DFT results

Sr2CdGe in Fm-3m / DFT-r2SCAN / volume per atom: 30.0 Å3/atom
MgMn$_2$Pt$_4$Sn in Cmmm, #65 / DFT-PBE / volume per atom: 15.9 Å3/atom
Pt$_3$Yb in Pm$\bar{3}$m, #221 / DFT-PBE / volume per atom: 17.3 Å3/atom [experiment: volume 16.55 Å³/atom (diffraction)]
SrCuSi2O6 in P-1 / DFT-r2SCAN / volume per atom: 13.3 Å3/atom